Computed values

| Crystal | Symmetry | System | Functional | Result | experiment |
|---|---|---|---|---|---|
| Nb₂NiC | P6₃/mmc | - | r²SCAN | net spin moment 0.0 μ_B/atom | - |
| Rh₂Pt₇B | P6̄m2 | - | r²SCAN | largest atom-resolved magnetic moment 0.09 Bohr magnetons; saturation magnetisation μ_0M_s 0.04 T; unsigned degree of spin polarisation at EF 3 %; energy change from FM to the most stable non-FM ordering 0.0 meV per magnetic atom | - |
| LiRh | Pm3̄m | - | r²SCAN | net spin moment 0.2 μ_B/atom | - |
| Na3TaTe4 | P-43m | - | GGA-PBE | atomic volume 55 Å³/atom | - |
| Cd₂(CN₂)F₂ | P2/m | - | r²SCAN | mass density 5.12 g/cm³; formation energy ΔEcp relative to the most competing phases 43 meV atom⁻¹; cohesive energy Ec 4.05 eV atom⁻¹ | - |
| SrTaSbO₆ | P6̄c2 | - | r²SCAN | ΔHf -2.6 eV atom⁻¹ | - |
| ErPtIn | P6̄2m | - | GGA-PBE | mass density 12.21 g/cm³; formation energy ΔEcp relative to the most competing phases -72 meV atom⁻¹; density of states at the Fermi energy 0.79 per eV per atom | - |
| CaPtO3 | Cmcm | - | HSE | net spin moment 0.0 μ_B/atom | - |
| InGePN₄ | I4̄ | - | r²SCAN | computed band gap Eg 2.5 eV | - |
| Eu2O2(SO4) | C2/c | - | GGA-PBE | largest atom-resolved magnetic moment 6.04 Bohr magnetons; saturation magnetisation μ_0M_s 1.21 T; unsigned degree of spin polarisation at EF 100 %; energy change from FM to the most stable non-FM ordering 1 meV per magnetic atom | - |
| Cs₂CaSnBr₆ | P2₁/c | - | DD-r²SCANH with spin-orbit coupling | offset of the lowest direct gap above the band gap computed with DD-r²SCANH 0.04 eV | - |
| K₂PdBi₂ | Cmmm | - | HSE | computed band gap Eg 0.0 eV | - |
| Li2GeSi | I-4 | - | r²SCAN | mass density 2.92 g/cm³; formation energy ΔEcp relative to the most competing phases 38 meV atom⁻¹; cohesive energy Ec 3.17 eV atom⁻¹; density of states at the Fermi energy 0.03 per eV per atom | - |
| GeSi2O6 | I-42d | - | an optimally tuned hybrid (PBE-based) | tuned short-range exact-exchange mixing parameter 36.1 %; ⟨r²⟩ − ⟨r⟩² of the Wannier function used for tuning 1.34 Å² | - |
| TaNbO₄I₂ | P2₁/m | - | r²SCAN | atomic volume 20 Å³/atom | - |
| AgZnF₅ | C2/c | - | r²SCAN | mass density 4.65 g/cm³; formation energy ΔEcp relative to the most competing phases 6 meV atom⁻¹; cohesive energy Ec 3.03 eV atom⁻¹ | - |
| K2Ni(CO3)2 | C2/m | - | r²SCAN | mass density 3.29 g/cm³; cohesive energy Ec 5.17 eV atom⁻¹ | - |
| LiLaS2 | R-3m | - | r²SCAN | mass density 3.75 g/cm³; formation energy ΔEcp relative to the most competing phases 64 meV atom⁻¹; cohesive energy Ec 4.94 eV atom⁻¹ | - |
| MnHf2Te2 | I4/mmm | - | r²SCAN+rVV10 | ΔHf -0.6 eV atom⁻¹ | - |
| YBi₂O₄Br | P4/mmm | - | GGA-PBE | atomic volume 18 Å³/atom | volume 17.10 Å³/atom (diffraction) |
| Zr6Co16Ge7 | Fm-3m | - | r²SCAN | net spin moment 0.0 μ_B/atom | - |
| MgV2O6 | C2 | - | r²SCAN+U | net spin moment 0.0 μ_B/atom | - |
| LuCrB4 | Cmmm | no spin | r²SCAN | B0 227 GPa | - |
| Mn₃Mo₂F₁₂ | R3̄ | - | r²SCAN | computed band gap Eg 2.5 eV | - |
| KVF₃ | R3̄m | - | PBE0 | atomic volume 15 Å³/atom | KVF3 (Pm-3m): volume 14.10 Å³/atom (diffraction) |
| Na2Ca3Cl8 | Pmmm | - | r²SCAN+rVV10 | mass density 2.15 g/cm³; cohesive energy Ec 4.02 eV atom⁻¹ | - |
| RbPdPS₄ | I4/mcm | - | GGA-PBE | atomic volume 32 Å³/atom | - |
| KB(OH)4 | I41/a | - | r²SCAN+rVV10 | mass density 2.16 g/cm³; formation energy ΔEcp relative to the most competing phases 44 meV atom⁻¹; cohesive energy Ec 4.43 eV atom⁻¹ | - |
| rhombohedral Cr₂Se₃ | - | - | r²SCAN | largest atom-resolved magnetic moment 3.02 Bohr magnetons; saturation magnetisation μ_0M_s 0.68 T; unsigned degree of spin polarisation at EF 100 %; energy change from FM to the most stable non-FM ordering 17 meV per magnetic atom | ordered moment 2.6 μB (for Cr, 6.5 K, quoted from the magnetic structure study of Adachi et al.) |
| antiperovskite Sr3SbN | Pm-3m | - | r²SCAN | mass density 4.75 g/cm³; cohesive energy Ec 3.68 eV atom⁻¹ | - |
| LiFeO2 | C2/c | - | r²SCAN+U | ΔHf -1.9 eV atom⁻¹ | LiFeO2 (alloy, Fm-3m): formation enthalpy -750.7 kJ/mol, or -1.945 eV/atom (solution calorimetry) |
| β-Cu₂P₂O₇ | - | - | vdW-DF3-opt2 | net spin moment 0.0 μ_B/atom | - |